Simulation summary

YRuBeB [Pna21] was studied in DFT (r2SCAN), where its volume equals 13 Å³/atom.

Within phonons at Γ and the response to a field (r2SCAN), kesterite Ag2CdSnSe4 (temperature: 300, bands: hse06, carriers: holes, doping: 19) is found to have a static permittivity, as AMSET was given it of 12.1 and a polar phonon's effective energy of 20 meV.

Within hybrid DFT (HSE06), CuBe2GaS4 [No. 82] is found to have a calculated least direct gap of 3.36 eV, a calculated band gap with spin-orbit coupling of 3.35 eV, a density of 3.54 g/cm³ and an energy above competing phases of 19 meV/atom.

Sr4Bi3PaO12 [No. 2] was studied in DFT (r2SCAN), where its energy of formation equals -2.5 eV/atom.

Zr3SnO8 [No. 47] was studied in hybrid DFT (HSE06), where its calculated least direct gap equals 4.12 eV, its density equals 5.72 g/cm³ and its energy above competing phases equals 44 meV/atom.

Tl2Ti2O7 [No. 19] was studied in DFT (r2SCAN), where its highest vibration at Γ, without the longitudinal shift equals 801 cm⁻¹.

LiGa2SnSb [No. 115] was studied in DFT (r2SCAN), where its net moment equals 0.0 μB/atom.

Within DFT (r2SCAN), CaMo3Tc3Ge6 [No. 183] is found to have a volume of 16 Å³/atom.

Within Boltzmann equation in PET-MAD, on a structure that the potential relaxed and DFT didn't, Sc2O3 [Ia-3] (temperature: 300) is found to have a share of the lattice thermal conductivity that is tunnelling between modes at 300 K by the Boltzmann equation in a learned potential of 10.00 %, a share of the heat-carrying phonons' scattering that is by four-phonon collisions at 300 K by the Boltzmann equation in a learned potential of 2.0 %, a free path beyond which half of the heat is carried at 300 K by the Boltzmann equation in a learned potential of 71.9 nm, a lattice thermal conductivity along a at 300 K by the Boltzmann equation in a learned potential of 12.74 W/(m K), a lattice thermal conductivity along b at 300 K by the Boltzmann equation in a learned potential of 12.74 W/(m K) and a lattice thermal conductivity along c at 300 K by the Boltzmann equation in a learned potential of 12.74 W/(m K). As measured, it has a thermal conductivity of 16.5 W/(m K) (single crystal) and a thermal conductivity of 17 W/(m K) (polycrystal, 300 K).

Within r2SCAN+rVV10, orthorhombic perovskite barium zirconium trisulfide is found to have an energy of formation of -2.2 eV/atom.

Within DFT-PBEsol, TiMoSi4 [No. 22] is found to have a resistivity at 300 K of a square wire 8 nm wide of 39.0 μΩ cm.

Within DFT (r2SCAN), the (0001) surface of KBO2 (potassium metaborate) [No. 167] is found to have a surface energy of 0.3 J/m2.